## Mg3BN3 [P63/mmc], -1.5% biaxial strain in the (0001) plane
HSE06 hybrid DFT results
lattice constant a: 3.480 Å
lattice constant c: 16.13 Å
density: 2.468 g/cm³
mean distance to the nearest neighbour: 1.731 Å
shortest distance from N to its first shell of neighbours: 1.335 Å
longest distance from N to its first shell of neighbours: 2.048 Å
expt.: Mg3BN3 (hexagonal, Mg3BN3(I), low-pressure phase, P63/mmc): density 2.4 g/cm³ (calculated from lattice parameters); unstrained Mg3BN3 (P63/mmc): a = 3.545, c = 16.035 Å (diffraction)

## Cs2SrMgI2Br4 [I4/mmm], on the lattice of Cs2CaMgI2Br4
r2SCAN meta-GGA results
mean distance to the nearest neighbour: 2.965 Å
mean distance from the Sr site to its 6 nearest neighbours: 3.007 Å

## Mg2Cd2STe3 [Cm]
r²SCAN+D3(BJ)-ATM results
mean electronic relative permittivity: 5.766
long-wavelength refractive index (mean over directions): 2.401

## strontium calcium sulfide Sr2CaS3 [P-3m1]
DD-RSH-CAM results
theoretical smallest direct gap: 4.699 eV

## BeCdSi2As4 [I-4]
WC results
remark: without LO-TO splitting
top optical phonon: 479 cm⁻¹

## cesium niobium chloride CsNbCl6 [R-3], at 2 GPa
DFT (PBEsol) results
remark: without LO-TO splitting
top optical phonon: 371 cm⁻¹

## Au4Ga3 intermetallic [I4/mmm]
DFT (PBEsol) results
lowest optical phonon at the zone centre (negative if imaginary): 27.25 cm⁻¹

## Zr2PdAu intermetallic [P4/mmm]
DFT (PBEsol) results
energy of formation: -0.58 eV per atom

## ScHfAg4 [P4/mmm]
DFT (PBEsol) results
remark: without LO-TO splitting
top optical phonon: 225 cm⁻¹

## tetragonal CsN3 [I4/mcm]
r²SCAN+D3(BJ)-ATM results
energy of formation: -0.23 eV per atom
expt.: formation enthalpy -9.92 kJ/mol, or -0.0257 eV/atom

## Au2NiIn intermetallic [I4/mmm]
rMS-RPBEl results
remark: doubtful: it includes the strain energy of another functional's geometry
energy of formation: -0.07 eV per atom

## HfAgZn intermetallic [P-6m2]
r2SCAN meta-GGA results
energy of formation: -0.09 eV per atom

## OsTeSe [Pmn21]
mTASK results
theoretical smallest direct gap: 1.444 eV

## Ge2N2O [Cmc21], +1.6% biaxial strain in the (001) plane, other dimensions held
r2SCAN meta-GGA results
mean distance to the nearest neighbour: 1.789 Å
shortest distance from Ge to its first shell of neighbours: 1.764 Å
longest distance from Ge to its first shell of neighbours: 1.842 Å

## AgAlGeSe2S2 [C2]
TM results
mean electron mass: 0.60 electron masses

## Ga2B2NAs3 [Cm]
LAK results
theoretical band gap: 0.00 eV